Computed values

* rhombohedral PbHgSSe (space group R3m, #160): rev-vdW-DF2 theoretical energy gap 0.38 eV
* tetragonal AgPdGa₆ (space group P4/mmm, #123): r²SCAN (remark: doubtful) N(E) within ~0.2 eV of EF 0.288 states/eV per atom
* orthorhombic ZrGe₂O₆ (space group C222, #21): HSE06@PBE theoretical energy gap 5.98 eV
* InB5N6 (space group P-62m): r2SCAN+D3(BJ) theoretical energy gap 3.65 eV
* Mn2SeTe (space group P-6m2): revPBE (remark: doubtful) N(E) within ~0.2 eV of EF 0.065 states/eV per atom
* hexagonal ordered K₀.₅Li₀.₅O (space group P6₃/mmc, #194): PBEsol me* 0.87 mₑ
* hexagonal gallium nitride, ε_biax = +2.4% in the (11-20) plane: PBEsol average volume per atom 11.8 Å^3/atom; vs measured: unstrained GaN (P63mc): volume = 11.52 Å³/atom (diffraction)
* cubic Si₈Ge₇C (space group F-43m, #216), (001) in-plane biaxial strain of +2%, no out-of-plane cell relaxation: PBEsol (remark: doubtful) E_strained − E_unstrained 9.221 meV/atom
* orthorhombic TiWO₅ (space group Amm2, #38): vdW-DF-cx N(E) within ~0.2 eV of EF 0.083 states/eV per atom
* hexagonal ordered Sn₁.₅Ge₀.₅C (space group P6₃mc, #186), ε_biax = +3% in the (11-20) plane: PBEsol N(E) within ~0.4 eV of EF 0.249 states/eV per atom, avg. in-plane stress (+ = tension) 4.564 GPa
* tetragonal AsGa₂AlSb₄ (space group P-4m2, #115): PBEsol formation enthalpy 0.06 eV per atom
* tungsten diselenide, two-dimensional (2D) nanosheet: HSE06 ionization potential 5.49 eV
* Cs2AgYCl6 (space group Fm-3m): LDA theoretical energy gap 3.54 eV
* monoclinic Ga₄B₃P₇ (space group Cm, #8): GLLB-SC directionally averaged hole effective mass (harmonic mean) 0.284 mₑ
* Ag (space group Fm-3m), at 4.5 GPa: PBE+D3(BJ) theoretical energy gap 0.00 eV; vs measured: Ag (Fm-3m) at ambient pressure: band gap = 0 eV (a metal, no gap)
* Cu2HgSnSe4 (space group I-4), +2% biaxial strain in the (001) plane: PBE average volume per atom 26.0 Å^3/atom; vs measured: unstrained Cu2HgSnSe4 (I-42m): volume = 24.25 Å³/atom (diffraction)